Simulation summary

Within r2SCAN, UCo2Ge2 (001) (I4/mmm, No. 139) (slab: large) is found to have a meta-GGA (r2SCAN) adsorption energy for *Cl of -2.583 eV.
Within PBEsol, Nb4CoSi (P4/mcc, No. 124) is found to have a V/N of 15.6 Å³ per atom.
BaGeTeO6 (P-6c2, No. 188) (gap: HSE06, wavelength: 589, thickness: 500) was studied in HSE06 (with r2SCAN's spin-orbit coupling added), where its calculated electronic band gap Eg with SOC included equals 4.95 eV and its calculated lowest direct gap minus fundamental gap (SOC included) equals 0.30 eV.
Within r2SCAN, LaCuCdP2 (P3m1, No. 156) is found to have a V/N of 21.4 Å³ per atom.
Cd3Se2S (Cc) was studied in HSE06, where its calculated minimum direct energy gap equals 1.65 eV and its calculated electronic band gap Eg with SOC included equals 1.55 eV.
Rh4SnSb3 (Pm, No. 6) was studied in r2SCAN+rVV10, where its net magnetic moment μ equals 0.00 Bohr magnetons per atom.
Within r2SCAN, EuHfN2 (R-3m, No. 166) is found to have a G-modulus of 133 GPa and a modulus of elasticity in tension of 320 GPa.
The (10-11) surface of Er2PdSi3 (P6/mmm) was studied in r2SCAN, where its specific surface energy equals 1.54 J/m^2.
Hf2NiAl3 (02-21) (R-3m, No. 166) was studied in r2SCAN, where its E_vac − EF equals 4.06 eV.
Within r2SCANh, Bi7Cd16GaSb8O48 (R3, No. 146) is found to have a net magnetic moment μ of 0.00 Bohr magnetons per atom.
Within HSE06, BaZrN2 (P4/nmm) is found to have a calculated minimum direct energy gap of 2.10 eV, a mass density of 5.88 g/cm³ and a decomposition energy (negative if stable) of -135 meV per atom. In experiments on it, the smallest direct gap is 1.99 eV (298 K, diffuse reflectance).
Hf5O2 (C2/c, No. 15) was studied in r2SCAN+rVV10, where its net magnetic moment μ equals 0.00 Bohr magnetons per atom.
Within r2SCAN+rVV10, YMoN3 (110) (C2/c, No. 15) (remark: about 0.5 eV more on a face of like energy) is found to have an electron affinity (semilocal DFT) of 3.53 eV and a VBM depth below vacuum (semi-local functional) of 5.87 eV.
Within r2SCAN, Ti3ZnN (Cmcm, No. 63) is found to have a minimum anti-site pair energy of 3.16 eV.
ThHf2N4 (Pnma, No. 62) was studied in r2SCAN, where its V/N equals 13.2 Å³ per atom.
Within r2SCAN, alpha-cristobalite SiO2 (101) is found to have a specific surface energy of 1.19 J/m^2. In experiments on SiO2 (phase not stated), the mean surface energy is 0.287 J/m².
Ag2CuCoO4 (P2/m, No. 10) was studied in PBE0, where its site magnetic moment (max.) equals 1.08 Bohr magnetons and its saturation magnetic polarisation Js equals 0.26 T.
Zr3Ru4In (R-3m, No. 166) was studied in r2SCAN, where its G-modulus equals 89 GPa and its modulus of elasticity in tension equals 231 GPa.
Within HSE06, CuIn5S8 (P-42m, No. 111) is found to have a calculated bandgap of 1.54 eV. When CuIn5S8 (alloy, Fd-3m) is measured, the band gap is 1.5 eV (optical gap).
Within r2SCAN, ScMg3 (Fm-3m, No. 225) is found to have a mass density of 2.18 g/cm³, a decomposition energy (negative if stable) of -8 meV per atom, an atomization energy per atom of 2.32 eV per atom and a density of states at the Fermi level of 0.52 per eV per atom.
Within RPBE, the (111) surface of L12 LaPd3 (Pm-3m) is found to have an Ead of H using RPBE of -0.548 eV, a ΔE_CO* (RPBE) of -1.26 eV and a RPBE-calculated ΔE_ads(H) − ΔE_ads(CO) of 0.71 eV.
ThTi2O6 (C2/c, No. 15) was studied in HSE06, where its calculated minimum direct energy gap equals 5.06 eV and its calculated electronic band gap Eg with SOC included equals 4.87 eV.
Th3Sn2N2 (C2/m) was studied in r2SCAN, where its bulk modulus B equals 86 GPa.
Sr3Al2As4 (C2/c, No. 15) was studied in r2SCAN+rVV10, where its minimum anti-site pair energy equals 3.47 eV.